{"compound": "(110) chalcopyrite AgGaS2 surface", "system": "8.2 Å film", "method": "PET-OMat-S (machine-learned potential)", "γ_surf [J/m2]": 0.33}
{"compound": "Na2SbNbO6", "space_group": "Fm-3m, cubic", "method": "GGA-PBE", "VRH Poisson's ratio": 0.248, "longitudinal acoustic velocity (polycrystalline average) [km s⁻¹]": 8.088, "v_t (polycrystal) [km s⁻¹]": 4.681, "Debye temperature Θ_D from the average sound velocity [K]": 667.6}
{"compound": "Zn4Te3S", "space_group": "P-43m", "system": "Cu substituting for Zn, 6.25% Cu", "method": "GGA-PBE", "lattice parameter a [Å]": 5.981, "average distance from the dopant site to its 4 nearest neighbors [Å]": 2.533, "relative variation of the volume per atom [%]": -1.033}
{"compound": "Sn2S3Se", "space_group": "Pmn2_1, orthorhombic", "system": "free-standing 2D crystal, 1 layer", "method": "DFT-LDA", "theoretical lowest direct band-gap energy E_dir [eV]": 1.036}
{"compound": "ZrSnS4", "space_group": "P2/m", "system": "sheet, 1 layer", "method": "HSE03", "theoretical lowest direct band-gap energy E_dir [eV]": 1.623}
{"compound": "(100) Ga2AlAsSb2 surface", "space_group": "Imm2, orthorhombic", "system": "8.6 Å film", "method": "revTPSS", "IP [eV]": 4.73}
{"compound": "(010) PtPd5Si3 surface", "space_group": "Amm2, orthorhombic", "system": "16.7 Å film", "method": "r2SCAN meta-GGA", "mean nearest-neighbor separation [Å]": 2.421, "film thickness (nucleus to nucleus) [Å]": 15.13, "min. internuclear distance [Å]": 2.335}
{"compound": "Sn3Si8Ge", "space_group": "P31m, trigonal", "method": "PET-OMat-S (machine-learned potential)", "E_form [eV atom⁻¹]": 0.14}
{"compound": "(010) Ga2Al3NP4 surface", "space_group": "Cm, monoclinic", "system": "3.7 Å film", "method": "GGA-PBEsol", "IP [eV]": 5.89}
{"compound": "(11-20) CuFeOSe surface", "space_group": "P3m1, trigonal", "system": "5.2 Å film", "method": "GGA-PBE", "remark": "not the ground state; doubtful: the gap is so narrow that the bands may be crossed or inverted", "theoretical E_g [eV]": 0.11}
{"compound": "GaBSb2", "space_group": "P-4m2, tetragonal", "system": "neutral interstitial boron, 64-atom cell", "method": "HSE03", "maximum local spin moment [Bohr magnetons]": 0.133}
{"compound": "zinc-blende AlP", "method": "GGA-PBEsol", "volume [A^3/atom]": 20.5}
{"compound": "(100) θ-Al2O3 surface", "system": "11.6 Å film", "method": "GGA-PBEsol", "electron affinity χ [eV]": 2.82, "experiment": "Al2O3 (phase not stated): electron affinity 1.92 eV"}
{"compound": "KLaTiO4", "space_group": "P4/nmm, tetragonal", "method": "GGA-PBEsol", "volume [A^3/atom]": 14.0, "experiment": "volume 14.20 Å³/atom (298 K, diffraction)"}
{"compound": "SnSSe", "space_group": "P2_1/m, monoclinic", "method": "HSE03", "theoretical E_g [eV]": 1.12, "experiment": "SnSSe (alloy, P-3m1): band gap 1.59 eV (nanostructure, diffuse reflectance)"}
{"compound": "(10-10) VMoN2 surface", "space_group": "P-3m1, trigonal", "system": "4.9 Å film", "method": "GGA-PBE", "mean nearest-neighbor separation [Å]": 2.030, "film thickness (nucleus to nucleus) [Å]": 3.699, "min. internuclear distance [Å]": 1.985}
{"compound": "WSiC2", "space_group": "P3m1, trigonal", "system": "neutral tungsten monovacancy, 36-atom cell, from the pure elements", "method": "PET-OMAD-S (machine-learned potential)", "defect formation enthalpy ΔH_f [eV]": 2.48}
{"compound": "CuCoAl2", "space_group": "P4/mmm, tetragonal", "method": "DFT-LDA", "DOS within ~0.2 eV of E_F [states/eV per atom]": 0.463, "avg. Fermi velocity v_F [10⁵ m/s]": 4.576}
{"compound": "fluorite CdF2", "space_group": "Fm-3m, cubic", "method": "revPBE+D3(BJ)", "theoretical E_g [eV]": 3.04, "experiment": "band gap 8.0 eV (cubic fluorite)"}
{"compound": "InSbSeTe2", "space_group": "R3m, rhombohedral", "method": "vdW-DF-C09", "E_form [eV atom⁻¹]": -0.27}
{"compound": "TaNbP2", "space_group": "Imm2", "system": "neutral Nb vacancy, 32-atom cell", "method": "r2SCAN meta-GGA", "average outward movement of the atoms coordinating the defect site [Å]": 0.027, "maximum atomic displacement in the host lattice [Å]": 0.042}
{"compound": "(11-20) Ag2BrI surface", "space_group": "R3m, rhombohedral", "system": "8.9 Å film", "method": "PET-MAD-S 1.6+D3(BJ) (machine-learned potential)", "γ_surf [J/m2]": 0.17}
{"compound": "ZrTiNi8As4", "space_group": "Cmmm", "method": "GGA-PBEsol", "mean nearest-neighbour (NN) distance of titanium for a coordination number of 18 [Å]": 2.967}
{"compound": "rhombohedral Al4C3", "system": "neutral aluminum monovacancy (site 2 of 2), 28-atom cell", "method": "DFT-LDA", "remark": "doubtful", "net spin magnetization integrated over the cell [Bohr magnetons]": 0.289, "maximum local spin moment [Bohr magnetons]": 0.091}